Rh<sub>5</sub>Sn<sub>3</sub> (No. 65) ((001)-plane biaxial strain: -3.6%, cell clamped out of plane) was studied in r2SCAN, where its mean NN distance equals 2.638 Å, its d<sub>min</sub>(Rh–first shell) equals 2.575 Å and its d<sub>max</sub> from Rh to its first coordination shell equals 3.054 Å.

Within HSE06, tetragonal YSi<sub>2</sub> is found to have a density of states N(E) averaged over approximately E<sub>F</sub> ± 0.2 eV of 0.272 states/eV per atom.

Sn<sub>2</sub>Hg<sub>2</sub>SeTe<sub>3</sub> (No. 156) was studied in r2SCAN+rVV10, where its volume per atom equals 37.5 Å^3/atom.

C<sub>6</sub>H<sub>3</sub>F<sub>3</sub> (No. 15) was studied in r2SCAN+D3(BJ) (remark: doubtful), where its hole eff. mass (directional harmonic avg.) equals 5.518 m_0.

Li<sub>7</sub>Pt<sub>2</sub> (No. 162) was studied in MACE-MPA-0 (machine-learned potential), where its elastic tensor component C<sub>44</sub> equals 7.61 GPa, its polycrystalline Poisson's ratio ν (Hill average) equals 0.379, its v<sub>L</sub> (polycrystal) equals 3.105 km s⁻¹, its aggregate shear-wave velocity V<sub>S</sub> equals 1.373 km s⁻¹ and its Θ<sub>D</sub> (elastic) equals 183.8 K.

Within MACE-MPA-0 (machine-learned potential), CoPd2Cu4 (R3m) is found to have a lowest optical phonon frequency at Γ (imaginary shown as negative) of 46.12 cm^-1.

InCuPbS<sub>3</sub> (No. 40) was studied in HSE06, where its theoretical E<sub>g</sub>^dir equals 1.592 eV.

Within PBEsol, SrSn3Ti4O12 (Amm2) (remark: doubtful) is found to have a hole eff. mass (directional harmonic avg.) of 0.744 m_0.

Within r2SCAN+D3(BJ)-ATM, A15 Nb3Al (Pm-3n) is found to have a theoretical bandgap energy of 0.00 eV. Experiment gives Nb3Al (Pm-3n) a band gap of 0 eV (a metal, no gap).

In<sub>4</sub>Al<sub>2</sub>P<sub>3</sub>As<sub>3</sub> (No. 156) was studied in r2SCAN, where its D<sub>calc</sub> equals 4.570 g/cc, its mean NN distance equals 2.506 Å, its lattice constant a equals 4.129 Å, its c lattice constant equals 20.45 Å and its average of the 4 shortest interatomic distances from the P site equals 2.530 Å.

AsSeI (No. 12) was studied in LDA, where its volume per atom equals 28.4 Å^3/atom. In experiments on AsSeI (P21/c), the volume is 30.09 Å³/atom (diffraction).

VPtSe₃Te (#8) (+3% biaxial strain in the (100) plane, other dimensions held) was studied in rev-vdW-DF2 (remark: doubtful: the average over energy may be far from the value at the Fermi level itself, and can even change the other way), where its density of states N(E) averaged over approximately E<sub>F</sub> ± 0.2 eV equals 0.436 states/eV per atom and its spin polarisation in the vicinity of the Fermi level equals 48.21 %.